Simulation summary

formula  space group  case  method  remark  result  experiment
NiO2  P6_3mc  -0.75% biaxial strain in the (0001) plane  HSE06+D3  doubtful: two programs disagree under rVV10  lattice parameter c 9.189 Å  -
ordered CdS0.75Se0.25  I4/mmm  +2% uniaxial strain along [100]  r2SCAN meta-GGA  -  lattice parameter c 10.96 Å; crystal density 6.132 g/cm3; mean nearest-neighbour (NN) spacing 2.713 Å; shortest Cd–neighbor distance in the first coordination shell 2.668 Å; longest Cd–neighbour distance in the first coordination sphere 2.815 Å; avg. transverse strain εT -0.529 %  -
Sc4PdNi2Cu  R-3m  +0.5% biaxial strain in the (10-10) plane  r2SCAN meta-GGA  -  lattice parameter c 22.35 Å; crystal density 5.843 g/cm3; mean nearest-neighbour (NN) spacing 2.760 Å; shortest Cu–neighbor distance in the first coordination shell 2.760 Å; longest Cu–neighbour distance in the first coordination sphere 2.776 Å; perpendicular strain ε⊥ along the (10-10) normal -0.455 %  -
wurtzite CdSe  -  -1% biaxial strain in the (10-10) plane  r2SCAN meta-GGA  -  lattice parameter c 7.007 Å; crystal density 5.554 g/cm3; mean nearest-neighbour (NN) spacing 2.647 Å; shortest Cd–neighbor distance in the first coordination shell 2.647 Å; longest Cd–neighbour distance in the first coordination sphere 2.652 Å; perpendicular strain ε⊥ along the (10-10) normal 1.124 %  unstrained CdSe (cadmoselite, wurtzite type, P63mc): density 5.66 g/cm³ (X-ray density); unstrained CdSe (wurtzite, P63mc): a = 4.3, c = 7.007 Å
ordered Sr0.5Ca0.5O  R-3m  -4.5% biaxial strain in the (11-20) plane  r2SCAN meta-GGA  -  lattice parameter c 16.55 Å; crystal density 4.529 g/cm3; mean nearest-neighbour (NN) spacing 2.353 Å; shortest Ca–neighbor distance in the first coordination shell 2.321 Å; longest Ca–neighbour distance in the first coordination sphere 2.443 Å; perpendicular strain ε⊥ along the (11-20) normal 3.246 %  -
In3GaAlN5  R3m  -1.5% biaxial strain in the (10-10) plane  r2SCAN meta-GGA  -  lattice parameter c 41.10 Å; crystal density 6.319 g/cm3; mean nearest-neighbour (NN) spacing 1.993 Å; shortest Ga–neighbor distance in the first coordination shell 1.905 Å; longest Ga–neighbour distance in the first coordination sphere 2.041 Å; perpendicular strain ε⊥ along the (10-10) normal 1.280 %  -
ferroelectric LiNbO3  -  -0.5% biaxial strain in the (11-20) plane  HSE06 hybrid DFT  -  lattice parameter c 13.77 Å; crystal density 4.696 g/cm3; mean nearest-neighbour (NN) spacing 1.902 Å; shortest Li–neighbor distance in the first coordination shell 2.048 Å; longest Li–neighbour distance in the first coordination sphere 2.248 Å; perpendicular strain ε⊥ along the (11-20) normal 0.322 %  unstrained LiNbO3 (R3c): a = 5.148, c = 13.863 Å (297 K); unstrained LiNbO3 (trigonal 3m, R3c): density 4.64 g/cm³ (single crystal)
AuSbO4  I-4  -  r2SCAN meta-GGA  doubtful: two programs disagree under PBEsol  lattice parameter c 4.714 Å; average Sb-site bond length (4 nearest neighbors) 1.907 Å  -
stannite Cu2CdGeSe4  I-42m  +0.8% uniaxial strain along [100]  r2SCAN meta-GGA  -  lattice parameter c 11.04 Å; crystal density 5.637 g/cm3; mean nearest-neighbour (NN) spacing 2.441 Å; shortest Se–neighbor distance in the first coordination shell 2.408 Å; longest Se–neighbour distance in the first coordination sphere 2.665 Å; avg. transverse strain εT -0.311 %  unstrained Cu2CdGeSe4 (I-42m): a = 5.747, c = 11.051 Å (powder X-ray diffraction); unstrained Cu2CdGeSe4 (stannite, I-42m): density 5.707 g/cm³ (300 K, X-ray)
rhombohedral Bi2Te3  R-3m  +3% uniaxial strain along [11-20]  r²SCAN+D3(BJ)  -  lattice parameter c 30.96 Å; crystal density 7.542 g/cm3; mean nearest-neighbour (NN) spacing 3.096 Å; shortest Bi–neighbor distance in the first coordination shell 3.056 Å; longest Bi–neighbour distance in the first coordination sphere 3.269 Å; avg. transverse strain εT -1.035 %  unstrained Bi2Te3 (R-3m): density 7.809 g/cm³ (X-ray density, powder XRD); unstrained Bi2Te3 (tetradymite, R-3m): a = 4.38, c = 30.45 Å (298 K)
AgInTe2O8  C2/m  -  HSE06 hybrid DFT  doubtful: two programs disagree under PBEsol  lattice parameter c 7.819 Å  -
Zr2CS MAX phase  -  -3% biaxial strain in the (10-10) plane  r2SCAN meta-GGA  -  lattice parameter c 11.83 Å; crystal density 6.306 g/cm3; mean nearest-neighbour (NN) spacing 2.376 Å; shortest Zr–neighbor distance in the first coordination shell 2.288 Å; longest Zr–neighbour distance in the first coordination sphere 2.344 Å; perpendicular strain ε⊥ along the (10-10) normal 2.175 %  unstrained Zr2CS (P63/mmc): a = 3.41, c = 12.148 Å (powder XRD), density 6.2 g/cm³
Sn2Pb3Se2Te3  R3m  -1.6% uniaxial strain along [1-100]  r2SCAN meta-GGA  -  lattice parameter c 55.13 Å; crystal density 7.393 g/cm3; mean nearest-neighbour (NN) spacing 3.103 Å; shortest Se–neighbor distance in the first coordination shell 2.994 Å; longest Se–neighbour distance in the first coordination sphere 3.119 Å  -
hexagonal Gd2O3  P-3m1  -2.4% biaxial strain in the (10-10) plane  GGA-PBEsol  -  lattice parameter c 5.694 Å; crystal density 8.844 g/cm3; mean nearest-neighbour (NN) spacing 2.283 Å; shortest O–neighbor distance in the first coordination shell 2.230 Å; longest O–neighbour distance in the first coordination sphere 2.698 Å; perpendicular strain ε⊥ along the (10-10) normal 3.212 %  unstrained Gd2O3 (Ia-3): density 7630 kg/m³
Sc2PbS4  R-3m  -  r²SCAN+D3(BJ)  doubtful  lattice parameter c 43.17 Å  -
LaTiPt2Zn  I-4m2  +1.5% biaxial strain in the (100) plane  r2SCAN meta-GGA  -  lattice parameter c 12.16 Å; crystal density 10.71 g/cm3; mean nearest-neighbour (NN) spacing 2.709 Å; shortest La–neighbor distance in the first coordination shell 3.175 Å; longest La–neighbour distance in the first coordination sphere 3.196 Å; perpendicular strain ε⊥ along the (100) normal -2.534 %  -
TiNbZn2  P4/mmm  +2% uniaxial strain along [100]  r2SCAN meta-GGA  -  lattice parameter c 3.878 Å; crystal density 7.238 g/cm3; mean nearest-neighbour (NN) spacing 2.770 Å; shortest Ti–neighbor distance in the first coordination shell 2.770 Å; longest Ti–neighbour distance in the first coordination sphere 2.835 Å; avg. transverse strain εT -0.647 %  -
Sn2SSeTe2  C2  -  GGA-PBEsol  doubtful  lattice parameter c 4.942 Å  -
rhombohedral KIO3  R3m  -  HSE06 hybrid DFT  doubtful: two programs disagree under PBEsol  lattice parameter c 8.084 Å  -
Al2InP3  P6_322  -1.2% biaxial strain in the (10-10) plane  r2SCAN meta-GGA  -  lattice parameter c 5.951 Å; crystal density 4.114 g/cm3; mean nearest-neighbour (NN) spacing 2.558 Å; shortest Al–neighbor distance in the first coordination shell 2.517 Å; longest Al–neighbour distance in the first coordination sphere 2.659 Å; perpendicular strain ε⊥ along the (10-10) normal 1.124 %  -
Ga2NP  R3m  +1% uniaxial strain along [1-100]  GGA-PBEsol  -  lattice parameter c 17.46 Å; crystal density 4.902 g/cm3; mean nearest-neighbour (NN) spacing 2.064 Å; shortest P–neighbor distance in the first coordination shell 2.254 Å; longest P–neighbour distance in the first coordination sphere 2.345 Å; avg. transverse strain εT -0.274 %  -
Zn4SeS2Te  I-4  -2% biaxial strain in the (100) plane  r2SCAN meta-GGA  -  lattice parameter c 11.02 Å; crystal density 5.024 g/cm3; mean nearest-neighbour (NN) spacing 2.380 Å; shortest S–neighbor distance in the first coordination shell 2.330 Å; longest S–neighbour distance in the first coordination sphere 2.352 Å; perpendicular strain ε⊥ along the (100) normal 2.269 %  -
Cs3Au3P2  R-3m  +2.25% uniaxial strain along [11-20]  HSE06 hybrid DFT  -  lattice parameter c 20.25 Å; crystal density 6.474 g/cm3; mean nearest-neighbour (NN) spacing 2.858 Å; shortest Au–neighbor distance in the first coordination shell 2.385 Å; longest Au–neighbour distance in the first coordination sphere 2.387 Å; avg. transverse strain εT -0.647 %  -
wurtzite ZnTe  P6_3mc  +1.5% biaxial strain in the (10-10) plane  r2SCAN meta-GGA  -  lattice parameter c 7.207 Å; crystal density 5.498 g/cm3; mean nearest-neighbour (NN) spacing 2.652 Å; shortest Te–neighbor distance in the first coordination shell 2.652 Å; longest Te–neighbour distance in the first coordination sphere 2.680 Å; perpendicular strain ε⊥ along the (10-10) normal -1.044 %  unstrained ZnTe (hexagonal high-temperature form, P63mc): a = 4.31, c = 7.09 Å (high-temperature form, above 430 C); unstrained ZnTe (sphalerite, F-43m): density 5.668 g/cm³